First-principles data

Formula  Symmetry  experiment  Method  Result
NiRh2Ir9  P4/mmm  -  r²SCAN  site moments (Ni) 0.86 μB
Np3NiTl2O12  C2/m  -  r²SCAN  site moments (Ni) 1.59 μB
Rb4LiZn3F12  Im-3m  -  r²SCAN  site moments (Zn) 0.12 μB
CuPuPO  P4/nmm  -  r²SCAN  site moments (Pu) 3.94 μB; site moments (Cu) -0.08 μB; site moments (P) -0.11 μB; site moments (O) -0.05 μB
Fr3MnF6  I4/mmm  -  r2SCAN+U  site moments (Mn) 3.31 μB
PtCoLi4O6  C2  -  r2SCAN+U  site moments (Co) 1.11 μB
CuCo2Y  R3m  -  r²SCAN  site moments (Y) -0.15 μB
PuRhAcO6  P312  -  r2SCAN+U  site moments (Rh) -0.20 μB; site moments (Pu) 2.46 μB; site moments (O) -0.10 μB
IrK2Br2Cl4  I4/mmm  -  r2SCAN+rVV10  site moments (Ir) 0.51 μB; site moments (Br) 0.05 μB; site moments (Cl) 0.05 μB
Co4Fe5  I4/mmm  -  r²SCAN  site moments (Co) 1.99 μB
GaFe6Ge  P4/mmm  -  r²SCAN  site moments (Ga) -0.17 μB; site moments (Ge) -0.16 μB
UAs  R-3m  UAs (Fm-3m): ordered moment = 2.2 μB (for U)  r²SCAN  site moments (U) 2.45 μB; site moments (As) -0.10 μB
Ni10ScLa  Pmmm  -  r²SCAN  site moments (La) -0.08 μB; site moments (Sc) -0.11 μB
VPaCd2O6  R3  -  r²SCAN  site moments (Pa) 0.05 μB; site moments (V) 1.51 μB
Mg2FeRh4Ge  P4/mmm  -  r²SCAN  site moments (Fe) 3.52 μB; site moments (Rh) 0.35 μB
EuOI  P4/nmm  -  r2SCAN+rVV10  site moments (Eu) 6.04 μB; site moments (O) -0.14 μB; site moments (I) -0.10 μB
SnCeK2Te4  P2/m  -  r2SCAN+rVV10  site moments (Ce) 0.86 μB
PuZrF7  P21  -  r2SCAN+U  site moments (Pu) 4.39 μB
UThBa2S6  P21/c  -  r2SCAN+rVV10  site moments (U) 1.90 μB
Ti2HfTe4  C2/m  -  r2SCAN+rVV10  site moments (Hf) -0.10 μB; site moments (Ti) 0.81 μB
Zn2K3O4  C2/c  -  r²SCAN  site moments (Zn) 0.08 μB
Rh2CoLa8  C2/m  -  r²SCAN  site moments (Co) 0.11 μB
LiPaAsO  P4/nmm  -  r²SCAN  site moments (Pa) 0.73 μB; site moments (As) -0.05 μB; site moments (O) -0.03 μB
AuPd8Fe2  Immm  -  r²SCAN  site moments (Fe) 3.56 μB; site moments (Au) 0.05 μB